Within r2SCAN+rVV10, La5ZrIn2 (P4/mmm, #123) is found to have a calculated electronic band gap of 0.00 eV. Within r2SCAN+D4, ScOI (Pmmn, #59) (remark: without LO-TO splitting) is found to have a highest optical phonon frequency at Γ of 548 cm⁻¹. Within DFT-r2SCAN, vacancy-ordered double perovskite Rb2TeCl6 (Fm-3m) is found to have an ε_∞ of 3.32. Within DFT-r2SCAN, Fe3ZnAl2 (C2/m, #12) is found to have a v_F (rms) of 4.08 10⁵ m/s and an ω_p²(majority spin) − ω_p²(minority spin) of 0.0 eV². ZrCo2Ge2 (I4/mmm, #139) was studied in DFT-r2SCAN, where its formation energy per atom equals -0.42 eV/atom. Within a learned potential, Reuss's bound at 300 K, on a structure that the potential relaxed and DFT didn't, NaHfZr2N4 (Cmmm, #65) is found to have a Reuss-averaged bulk modulus B_R at 300 K (ML potential) of 208.6 GPa. Within DFT-HSE06, SrHBr (P4/nmm, #129) is found to have a calculated electronic band gap of 4.86 eV. MgZnP2 (P4/mmm) (wavelength: 532, thickness: 10) was studied in DFT-PBEsol, where its lowest of the three principal plasma energies equals 6.42 eV, its optical reflectance for 532 nm light equals 44 %, its plasmonic quality factor −ε_1/ε_2 at 532 nm equals 0.24, its lightness in CIE L*a*b* colour space equals 77, its a* equals 12 and its yellowness (b*) equals 11. Within DFT-r2SCAN, La3Th5P8 (C2/m) is found to have a calculated density of 7.24 g cm⁻³, a decomposition energy (negative if stable) of 2 meV per atom, an E_coh of 6.08 eV/atom and a total density of states (TDOS) at E_F of 0.44 per eV per atom. Within DFT-r2SCAN, Li2Zn2In3P5 (I-4m2, #119) is found to have an ε_∞ (r2SCAN) of 9.45. Within DFT-HSE06, Ca3Mg3Ge2S8 (R3m, #160) is found to have a calculated direct gap E_g^dir of 1.23 eV, a calculated density of 3.01 g cm⁻³ and a decomposition energy (negative if stable) of 67 meV per atom. Within DFT-HSE06, LiGaH4 (I-4, #82) is found to have a calculated electronic band gap of 6.03 eV. Within DFT-HSE06, Pb2(BO3)(IO3) (P3) is found to have a calculated direct gap E_g^dir of 4.19 eV. Within r2SCAN+D4, NbOBr3 (Imm2, #44) is found to have a formation energy per atom of -1.57 eV/atom. In experiments on NbOBr3 (phase not stated), the formation enthalpy is -179.3 kcal/mol (298 K). Li2ZrBr6 (P-31m, #162) was studied in DFT-r2SCAN, where its ε_∞ equals 3.73. Na2Te5 (P-1, #2) was studied in r2SCAN+rVV10, where its average volume per atom equals 32.3 Å³ per atom. Within DFT-r2SCAN, BaCrS2 (P4/nmm) (remark: the magnetic order is undecided) is found to have a maximum magnetic moment on an individual atom of 3.31 μB, a spontaneous magnetization of 0.00 T and an energy of the lowest non-ferromagnetic order relative to the ferromagnetic state of -4 meV per magnetic atom. CuTe2I (P2_1/c, #14) was studied in r2SCAN+rVV10, averaged at 300 K, where its ⟨m_h*⟩ equals 2.90 m0. Within r2SCAN+rVV10, for the best-conducting or the mean polarisation, Li2PtN (P6/mmm, #191) is found to have a photon energy at which the imaginary part of the interband dielectric function reaches 1 (highest-conductivity polarization or polarization average) of 0.60 eV and an energy ħω_pl of the lowest plasma resonance (highest-conductivity or mean polarisation) of 4.67 eV. K2SnSi2O7 (R-3) was studied in r2SCAN+rVV10, where its net magnetization equals 0.00 μB per atom. Within DFT-r2SCAN, TlIO3 (R3m) is found to have an ε_∞ of 4.53. Within r2SCAN+rVV10, Zr2SiAsSe2 (P-4m2, #115) is found to have a net magnetization of 0.00 μB per atom. monoclinic LiVO3 was studied in r2SCAN, of the electrons alone, at long wavelengths, where its n equals 1.912 and its Δn equals 0.192. YCuS2 (P2_1/c, #14) was studied in r2SCAN+rVV10, where its average volume per atom equals 18.3 Å³ per atom. In the lab, YCuS2 (Pnma) shows a volume of 21.06 Å³/atom (diffraction). CuHgTaTe4 (I-4, #82) was studied in r2SCAN+rVV10, where its calculated electronic band gap equals 0.00 eV. Li2PbGeS4 (Cmmm) was studied in DFT-r2SCAN, where its net magnetization equals 0.00 μB per atom. Within DFT-r2SCAN, K3Au3Sb2 (R-3m, #166) is found to have an ε_∞ of 9.83. Within DFT-r2SCAN, V2O5 (Pna21) is found to have an algebraically smallest principal piezoelectric strain constant under a polar-axis field of -1.8 pC/N, a maximum thickness-shear electromechanical coupling coefficient k² of 18.6 %, a largest thin-film transverse piezoelectric coefficient e31,f of 0.66 C/m² and a maximum piezoelectric energy-harvesting FOM (e31,f)²/(ε_0ε_r) of 1.3 GPa. KBO2 (Fd-3m, #227) was studied in DFT-r2SCAN, where its formation energy per atom equals -2.23 eV/atom. In the lab, KBO2 (R-3c) shows a formation enthalpy of -981.6 kJ/mol (298.15 K). CaMg2GaN3 (R3m, #160) was studied in DFT-r2SCAN, where its calculated electronic band gap equals 0.91 eV. Within harmonic phonons (r2SCAN+U, with PBEsol+U's Born charges), Li2Co3O6 (C2/m, #12) (element: Li) is found to have a softest zone-centre optic mode frequency (r²SCAN+U, negative when imaginary) of 213 cm⁻¹, a highest Γ-point phonon frequency without LO-TO splitting (r2SCAN+U) of 628 cm⁻¹, a wavenumber of the softest cell-doubling mode from r²SCAN+U (negative when imaginary) of 64 cm⁻¹, a lowest phonon frequency ω_min in r2SCAN+U (negative if imaginary, otherwise set to 0) of 0 cm⁻¹, a highest lattice vibrational frequency from r2SCAN with a Hubbard U correction of 684 cm⁻¹ and a mean phonon wavenumber at the r²SCAN+U level of 431 cm⁻¹. Rb2ZnTiO4 (Pc, #7) was studied in DFT-r2SCAN, where its formation energy per atom equals -2.37 eV/atom.